First-principles data

We ran PBE0@PBE on SnGe2N4 (P21/m, no. 11) and found that its computed energy gap is 3.25 eV.
When GdGa2AlO6 (Cm) is calculated with SevenNet-l3i5 (machine-learned potential), the bulk elastic modulus is 125 GPa.
When InAlCO (P63mc, no. 186) is calculated with MACE-MPA-0 (machine-learned potential), the E_f is -0.64 eV atom⁻¹.
When zinc-blende SnGe (P = 4 GPa) is calculated with DFT (PBEsol), the average volume per atom is 26.7 Å^3/atom.
When Sn3S2Se4 (P-3m1) is calculated with rev-vdW-DF2, the computed lowest direct band-gap energy E_dir is 0.887 eV.
We ran PET-MAD-S 1.6+D3(BJ) (machine-learned potential) on La2O3 (Pbcn) and found that its average volume per atom is 17.0 Å^3/atom. In experiments on La2O3 (Ia-3), the volume is 18.62 Å³/atom (diffraction).
When InAl2PAs2 (I-4m2, no. 119) (P = 0.5 GPa) is calculated with DFT (PBE), the conduction-band effective mass is 0.11 mₑ.
We ran SevenNet-l3i5 (machine-learned potential) on ScZnInO4 (R3m, no. 160) ((0001) plane strained biaxially by +2%) and found that its average volume per atom is 13.4 Å^3/atom.
We ran DFT (PBEsol) on MnBiS2Cl (C2/m, no. 12) ((001) plane strained biaxially by +1%) and found that its highest spin magnetic moment among all atomic sites is 4.255 μ_B, its E_strained − E_unstrained is 0.990 meV/atom and its average in-plane stress (σxx + σyy)/2 (tensile > 0) is 0.902 GPa.
When VNbSe4 (P-6m2, no. 187) is calculated with SevenNet-0 (machine-learned potential) (remark: doubtful: it includes the strain energy of another functional's geometry), the E_f is -0.74 eV atom⁻¹.
When ScInGaN3 (P3m1, no. 156) is calculated with PW91, the computed lowest direct band-gap energy E_dir is 1.793 eV.
We ran rev-vdW-DF2 on WMo3S8 (Pmm2, no. 25) and found that its average volume per atom is 17.9 Å^3/atom.
When RuAl2 (I4/mmm, no. 139) (P = 20 GPa) is calculated with DFT-LDA, the average volume per atom is 12.3 Å^3/atom.
When Ga4Br7 (R-3m) is calculated with DFT (r2SCAN), the E_f is -0.86 eV atom⁻¹.
When HfTi3C3N (R3m, no. 160) ((0001) plane strained biaxially by -1.5%) is calculated with DFT-LDA, the electronic DOS in a window of about ±0.2 eV centered on the Fermi energy is 0.189 states/eV per atom.
When PtTe (R-3m, no. 166) ((0001) plane strained biaxially by +0.5%) is calculated with rev-vdW-DF2, the average volume per atom is 23.3 Å^3/atom. Experimentally, unstrained PtTe (R-3m) has a volume of 22.65 Å³/atom (diffraction).
We ran rSCAN on B1 ZnTe and found that its electronic DOS in a window of about ±0.2 eV centered on the Fermi energy is 0.441 states/eV per atom and its mean Fermi velocity ⟨vF⟩ is 6.085 10⁵ m/s.
We ran MACE-MPA-0 (machine-learned potential) on Mg6CdZnO8 (Cmmm) and found that its isotropic shear modulus μ (Hill approximation) is 85.97 GPa, its polycrystalline Young's modulus (Hill) is 216.1 GPa, its νH is 0.257, its vL (polycrystal) is 7.601 km s⁻¹, its transverse wave speed cT in a polycrystalline solid is 4.347 km s⁻¹ and its Debye temperature (elastic) is 660.9 K.
We ran DFT-LDA on InGa3N4 (Amm2) (-1.5% biaxial strain in the (010) plane, other dimensions held) and found that its computed energy gap is 0.81 eV. Experiment gives InGa3N4 (alloy, P63mc) a band gap of 2.55 eV (film, 105 nm, 295 K, optical transmission).
When In4TeSeS2 (P3m1) is calculated with rVV10, the lowest ω_opt(Γ) (< 0 if imaginary) is 19.84 cm-1.
When Ga3AlAs4 (P3m1, no. 156) is calculated with AM05, the computed energy gap is 0.62 eV. In experiments on Ga0.75Al0.25As (alloy, F-43m), the band gap is 1.81 eV (film, 300 K, direct, reflectivity).
When ScIn2N3 (Cmc21, no. 36) (+1% strain applied along the [001] axis) is calculated with DFT (r2SCAN), the a is 10.59 Å, the b is 6.110 Å, the lattice constant c is 5.670 Å, the mass density is 5.730 g cm⁻³, the mean nearest-neighbor separation is 2.124 Å and the d_min(In–first shell) is 2.165 Å.
We ran DFT (PBEsol) on CrF3 (R-3c, no. 167) and found that its highest spin magnetic moment among all atomic sites is 2.819 μ_B. In the lab, it shows an ordered moment of 3 μB (rhombohedral VF3 type, for Cr, neutron diffraction).
When B2 PdIn (-1% strain applied along the [110] axis) is calculated with DFT-LDA, the electronic DOS in a window of about ±0.2 eV centered on the Fermi energy is 0.357 states/eV per atom and the mean Fermi velocity ⟨vF⟩ is 10.21 10⁵ m/s.
We ran DFT (PBE) on TiIr3O8 (Cmmm, no. 65) (+2% [001] uniaxial strain, lateral dimensions fixed) and found that its electronic DOS in a window of about ±0.4 eV centered on the Fermi energy is 0.423 states/eV per atom, its E_strained − E_unstrained is 6.702 meV/atom and its uniaxial stress σ (positive in tension) is 9.744 GPa.
When Ag2MgC2O6 (R-3, no. 148) is calculated with MACE-MPA-0 (machine-learned potential), the lowest ω_opt(Γ) (< 0 if imaginary) is 53.08 cm-1.
When Ta2O5 (I4/mmm, no. 139) is calculated with DFT (PBEsol), the average volume per atom is 18.9 Å^3/atom. Measurements on Ta2O5 (Pmmm) find a volume of 12.73 Å³/atom (diffraction).
When W3VSe4Te4 (P3m1, no. 156) is calculated with hybrid DFT (HSE06), the highest spin magnetic moment among all atomic sites is 1.336 μ_B.
When GeC5 (P3m1, no. 156) is calculated with hybrid DFT (HSE06), the computed energy gap is 1.79 eV.
We ran DFT (PBEsol) on a sheet of InScSTe2 (both in-plane lattice constants changed by -2%) (remark: without LO-TO splitting) and found that its highest Γ-point phonon frequency is 295 cm-1.
We ran SevenNet-l3i5+D3(BJ) (machine-learned potential) on In5Ga3Te3Se5 (Cm) (-3% uniaxial strain along [010]) and found that its average volume per atom is 29.7 Å^3/atom.
We ran PET-OMat-S (machine-learned potential) on AuAgCo2In2 (P-6m2) (remark: not the ground state) and found that its average volume per atom is 17.3 Å^3/atom.